compound	symmetry	theory	remark	V/N [Å³/atom]	measured
rhombohedral SrPbF₆ (strontium hexafluoroplumbate(IV))	R-3	r²SCAN	-	14	SrPbF6 (P42/mmc): volume 15.20 Å³/atom (diffraction)
cubic Mn₃Ga	Fm-3m	r2SCAN+rVV10	not the ground state	14	-
tetragonal WCu₄Al₃	P4/mmm	r²SCAN	-	13	-
cubic MgCdIn	F-43m	rMS-RPBEl	-	25	-